Cd6S2Se3Te in #8, +1.6% biaxial strain in the (001) plane by GW (G₀W₀@r²SCAN) => calculated band gap 1.32 eV
YCuO3 in Pbcm by DFT-HSE06 => calculated band gap 2.46 eV
BaTiS4 in #15, -2% biaxial strain in the (100) plane by DFT-r2SCAN => calculated band gap 1.65 eV
SnGe4Si7 in #8, -1% biaxial strain in the (010) plane by HSE06@PBE => calculated band gap 0.59 eV
CoPS (cobalt phosphosulphide) in #14 by PBE0 => calculated band gap 2.04 eV; vs observed: CoPS (pyrite-type derivative, tetragonal): band gap = 0.4 eV (298 K)
C4H5NO3 in P212121, at 1 GPa by GW (G₀W₀@r²SCAN) => calculated band gap 7.37 eV
PtTe in P42/m by DFT-r2SCAN (remark: doubtful: the gap is so narrow that the bands may be crossed or inverted) => calculated band gap 0.06 eV; vs observed: PtTe (R-3m): band gap = 0 eV (a metal, no gap)
C8H7SbSe2 in #4 by r²SCAN+D3(BJ) => calculated band gap 0.35 eV
InSbSeTe2 in #160 by M05 => calculated band gap 1.28 eV
PdCu2Al3 in P4/mmm, +0.8% biaxial strain in the (001) plane by DFT-r2SCAN => calculated band gap 0.00 eV
C4H8N2Se4 in #12 by r²SCAN+D3(BJ) => calculated band gap 0.24 eV
gray As in R-3m, at 0.5 GPa by HSE06+D3(BJ) => calculated band gap 0.00 eV; vs observed: As (grey amorphous) at ambient pressure: band gap = 1.2 eV (300 K)
MgPd3Cu2 in P-3m1, +4.5% biaxial strain in the (10-10) plane by DFT-r2SCAN => calculated band gap 0.00 eV
TaNb2Mo3 in #139, I4/mmm order with 67% unlike pairs by DFT-HSE06 => calculated band gap 0.00 eV
C9H8BrNS in #2 by CAM-B3LYP => calculated band gap 5.87 eV
Pt5Au in P-62m, on the lattice of Pt5Cu by DFT-r2SCAN => calculated band gap 0.00 eV